compound; symmetry; method; result; expt.
8H hexagonal perovskite LiBa4Ta3O12; -; HSE06; volume 13.9 Å3/atom; volume 13.91 Å³/atom (diffraction)
manganese boride MnB4; P21/c, no. 14; RPBE; "lattice parameter along the a axis 5.468 angstrom; unit cell dimension b 5.378 angstrom; cell length c 5.501 angstrom; β 114.78 °"; a = 5.896, b = 5.367, c = 5.503 Å (monoclinic, P2_1/c setting, powder XRD, on the paper's own axes)
cubic AlAs; -; SCAN; volume 22.8 Å3/atom; volume 22.67 Å³/atom (diffraction)
delafossite LaCuO2; R-3m, no. 166; vdW-DF-cx; volume 17.8 Å3/atom; volume 18.10 Å³/atom (diffraction)